DFT results

Calculations on Ca2Ag3Al14 in R3m, no. 160 with r2SCAN yield a volume of 18.2 Å³ per atom. Calculations on VWO4 in Cmmm, no. 65 with r²SCAN+U yield a volume of 10.9 Å³ per atom. With r2SCAN, we obtain for UAsTe in I4/mmm, no. 139 a volume of 26.0 Å³ per atom. In the lab, it shows a volume of 24.74 Å³/atom (diffraction). With r²SCAN+D4, we obtain for S4I in P21/m a volume of 30.7 Å³ per atom. With vdW-DF3-opt2, we obtain for InSe in I-42d a volume of 29.8 Å³ per atom. With PBE, we obtain for Cu2MoO4 in I41/amd a volume of 15.9 Å³ per atom. With PBE, we obtain for MgBe2F6 in I-42m, no. 121 a volume of 22.0 Å³ per atom. With r²SCAN+rVV10, we obtain for full-Heusler Ba2AuSb a volume of 34.5 Å³ per atom. With r2SCAN, we obtain for V3BN in Cmcm a volume of 9.8 Å³ per atom. Calculations on RuI2F2 in Cmmm, no. 65 with r2SCAN yield a volume of 25.0 Å³ per atom. Calculations on Li7CuGe2 in R-3m, no. 166 with PBE yield a volume of 14.7 Å³ per atom. Calculations on Mn3Ir4 in Cmcm, no. 63 with r2SCAN yield a volume of 13.7 Å³ per atom. With PBE, we obtain for YBC3 in Pbam, no. 55 a volume of 10.1 Å³ per atom. With vdW-DF-cx, we obtain for Tl2AuTaSe4 in C2, no. 5 a volume of 27.6 Å³ per atom. Calculations on B11 TiAu in P4/nmm, no. 129 with r2SCAN yield a volume of 16.8 Å³ per atom. When TiAu (Pm-3m) is measured, the volume is 17.23 Å³/atom (diffraction). With r2SCAN, we obtain for W2BeB2 in P4/mbm, no. 127 a volume of 10.0 Å³ per atom. With r²SCAN0, we obtain for BeO in P42/mnm a volume of 7.0 Å³ per atom. In experiments on it, the volume is 6.97 Å³/atom (diffraction). With r2SCAN, we obtain for Ta3C2N in P3m1 a volume of 11.0 Å³ per atom. Calculations on TlI-type silver monochloride with PBE yield a volume of 21.4 Å³ per atom. Measurements on AgCl (Fm-3m) find a volume of 21.33 Å³/atom (diffraction). Calculations on (H3O)K3(HSO4)4 in P1 with r²SCAN+rVV10 yield a volume of 11.8 Å³ per atom. Calculations on Hf4Co3As4 in P-43m (no spin) with r2SCAN yield a volume of 16.6 Å³ per atom. Calculations on AgAuCl4 (silver tetrachloroaurate) in P21/c, no. 14 with rev-vdW-DF2 yield a volume of 24.0 Å³ per atom. When AgAuCl4 (C2/c) is measured, the volume is 24.88 Å³/atom (diffraction). With r²SCAN+D4, we obtain for cinnabar mercury(II) telluride a volume of 31.5 Å³ per atom. As measured, HgTe (F-43m) has a volume of 33.50 Å³/atom (diffraction). With r2SCAN, we obtain for ScNi4Au in F-43m a volume of 12.9 Å³ per atom.